DFT results

formula, symmetry, system, method, remark, result, experiment
Ti4CS, I-4m2, -, DFT (PBE), -, volume 15.5 Å³ per atom, -
(110)-oriented In3PAs2 surface, C2221, 17.1 Å thin film, HSEsol, -, calculated smallest direct gap 1.399 eV, "bulk In3PAs2 (alloy, F-43m): band gap 0.7 eV (0 K, transmission edge and photoluminescence)"
rhombohedral Sb, -, -, optB88-vdW, doubtful, density of states within about 0.2 eV of the Fermi level 0.057 states/eV per atom, -
Sb2S3, Pnma, -, DFT (LDA), doubtful: it includes the strain energy of another functional's geometry, energy of formation -0.34 eV per atom, "formation enthalpy -36 kcal/mol, or -0.312 eV/atom (298 K)"
Ga2Al3P3As2, Cm, -, DFT (PBEsol), -, calculated band gap 1.32 eV, -
(010)-oriented FeSb2 surface, Pnnm, 9.6 Å thin film, DFT (PBEsol), doubtful, surface energy 1.28 J/m², -
WMoSTe3, Pm, -, GLLB-SC, -, calculated band gap 0.88 eV, -
(110)-oriented YSc4N5 surface, C2/m, 9.1 Å thin film, DFT (PBE), -, ionization potential 3.43 eV, -